As measured, Li2MoO4 (R-3) has a = 14.338, c = 9.588 Å. According to PBE, Li2MoO4 (space group R-3) has an a of 14.520 Å and a lattice parameter c of 9.677 Å.

Experimentally, BaTiO3 (P4mm) has a shear modulus of 37 GPa (298 K), a Young's modulus of 110 GPa, a Poisson's ratio of 0.332 (tetragonal, 293 K, polycrystal average from single-crystal data), a C11 of 211 GPa (tetragonal, single crystal, 298 K, constant electric field), a C12 of 128 GPa (tetragonal, single crystal, constant electric field) and a C13 of 123 GPa (tetragonal, 298 K). According to HSE06+D3, tetragonal BaTiO3 (space group P4mm) has a polycrystalline shear modulus G of 99.9 GPa, an E_iso of 245 GPa, a Poisson's ratio (polycrystalline average) of 0.225, an elastic constant C11 of 330 GPa, an elastic constant C12 of 113 GPa and an elastic constant C13 of 95.1 GPa.

In experiments on Ge (Fd-3m), the highest zone-centre phonon is 301 cm⁻¹ (diamond type, Raman scattering). According to MS2, diamond-cubic germanium (space group Fd-3m) (remark: without LO-TO splitting) has a highest optical phonon frequency at Γ of 297 cm⁻¹.

Experimentally, CaMn2O4 (Pbcm) has an ordered moment of 3.6 μB (orthorhombic, for Mn, 4.2 K). At the rev-vdW-DF2 level, CaMn2O4 (space group Pbcm) shows a spin moment at the Mn site of 3.01 μB.

In experiments on InP (F-43m), the C44 is 46 GPa (cubic ZnS structure). At the r2SCAN0 level, ZB indium phosphide shows an elastic constant C33 of 108 GPa, an elastic constant C44 of 50.4 GPa and an elastic constant C66 of 50.4 GPa.

According to HSE06, Sr2Bi2O5 (space group Pnma) has a calculated minimum vertical gap between the valence and conduction bands of 3.33 eV.

Experimentally, FePt (P4/mmm) has a volume of 13.70 Å³/atom (diffraction). According to PBEsol, L10 iron platinum (space group P4/mmm) has a V/N of 13 Å^3/atom.

In the lab, InCdCsTe3 (C2/c) shows a volume of 39.58 Å³/atom (293 K, diffraction). According to vdW-DF2, monoclinic InCdCsTe3 (space group C2/c) has a V/N of 45 Å^3/atom.

Experimentally, Mg2GeSe4 (Pnma) has a band gap of 2.02 eV (orthorhombic, single crystal). At the optB88-vdW level, olivine-type Mg2GeSe4 shows a calculated bandgap energy of 1.3 eV.

At the HSE06 level, tetragonal Pb2CsBr5 shows a V/N of 37 Å^3/atom.

Experiment gives Cr3B4 (Immm) a formation enthalpy of -281.2 kJ/mol (orthorhombic, 298 K). At the revTPSS level, Cr3B4 (space group Immm) shows an enthalpy of formation of -0.5 eV/atom.

According to r2SCAN+U, harmonic, orthorhombic V4KO10 (space group Cmcm) (remark: without LO-TO splitting) has a highest optical phonon frequency at Γ of 1079 cm⁻¹.

When SnO2 (P42/mnm) is measured, the refractive index is 2 (rutile, approximate) and the size of the birefringence is 0.097 (cassiterite (rutile), at 589 nm). According to r2SCAN with spin-orbit coupling, by independent particles and with the shift to HSE06's gap, at long wavelengths, tetragonal rutile tin dioxide (geometry: r2SCAN) has a refractive index of 1.94 and a Δn of 0.0788.

At the r2SCAN-L level, orthorhombic ZrGeTe4 (space group Cmc21) shows an enthalpy of formation of -0.6 eV/atom.

In experiments on B4C (R-3m), the bulk modulus is 254 GPa (rhombohedral, 298 K). According to r2SCAN+D3, rhombohedral boron carbide has a bulk elastic modulus of 236 GPa.

Experimentally, MgTa2O6 (P42/mnm) has a static permittivity of 28 (ceramic, 298 K). According to r2SCAN, tetragonal magnesium tantalate (MgTa2O6) (space group P42/mnm) has an εs of 29.

At the PBE level, antifluorite lithium oxide shows a calculated minimum vertical gap between the valence and conduction bands of 5.24 eV.

In experiments on FeOCl (Pmmn), the volume is 16.47 Å³/atom (diffraction). At the PBE level, orthorhombic iron oxychloride (FeOCl) (space group Pmmn) shows a V/N of 19 Å^3/atom.

When GaS (P63/mmc) is measured, the smallest direct gap is 2.92 eV (modulated reflectance at room temperature). At the HSE06 with spin-orbit coupling level, beta-gallium(II) sulfide (r2SCAN+rVV10 optimized structure) shows a calculated minimum vertical gap between the valence and conduction bands of 2.76 eV.

Measurements on KCl (Fm-3m) find a bulk modulus of 18.1 GPa. According to LAK, rock-salt KCl (space group Fm-3m) has a bulk elastic modulus of 24 GPa.

At the SCAN level, Heusler VRu2Si (remark: in its own antiferromagnetic order) shows a net magnetic moment μ of 0.0 Bohr magnetons per atom.

Measurements on Li2CO3 (C2/c) find a refractive index of 1.43 (monoclinic, at 589 nm, lower of two listed values). At the r2SCAN0 level, monoclinic lithium carbonate (remark: of the electrons alone, at long wavelengths) shows a refractive index of 1.50 and a Δn of 0.129.

In experiments on Bi4Ge3O12 (I-43d), the band gap is 4.1 eV (eulytite, 298 K, approximate value). According to r2SCAN0, BGO (bismuth germanate) has a calculated minimum vertical gap between the valence and conduction bands of 6.19 eV.

Measurements on Tc (P63/mmc) find a = 2.741, c = 4.399 Å. At the BEEF-vdW level, hexagonal close-packed technetium shows an a of 2.758 Å and a lattice parameter c of 4.414 Å.

Measurements on VCuRb2S4 (Fddd) find a volume of 26.55 Å³/atom (293 K, diffraction). According to r2SCAN, orthorhombic VCuRb2S4 (space group Fddd) has a V/N of 27 Å^3/atom.

At the optB88-vdW level, sursassite (Mn2Al3Si3O14H3) shows a bulk elastic modulus of 137 GPa.

When Cu2CdGeS4 (Pmn21) is measured, a = 7.692, b = 6.555, c = 6.299 Å (diffraction, on the paper's own axes). According to LAK, wurtzstannite copper cadmium germanium sulfide has an a of 7.827 Å, a b-axis length of 6.663 Å and a lattice parameter c of 6.397 Å.

When V5Ge3 (I4/mcm) is measured, a = 9.566, c = 4.841 Å (polycrystal, powder X-ray diffraction). At the optB88-vdW level, tetragonal V5Ge3 (space group I4/mcm) shows an a of 9.564 Å and a lattice parameter c of 4.832 Å.

According to PBE+D3, alpha-IrV (space group Cmmm) has an enthalpy of formation of -0.5 eV/atom.

In the lab, Mn2B (I4/mcm) shows a volume of 9.29 Å³/atom (diffraction). At the AM05 level, tetragonal dimanganese boride shows a V/N of 8 Å^3/atom.

Experiment gives PtS (P42/mmc) a volume of 18.36 Å³/atom (diffraction). According to BEEF-vdW, tetragonal platinum(II) sulfide has a V/N of 19 Å^3/atom.

In the lab, Bi12GeO20 (I23) shows a refractive index of 2.55 (body-centred cubic, at 510 nm, 298 K). At the PBE level, sillenite Bi12GeO20 (remark: of the electrons alone, at long wavelengths) shows a refractive index of 2.48 and a Δn of 0.000.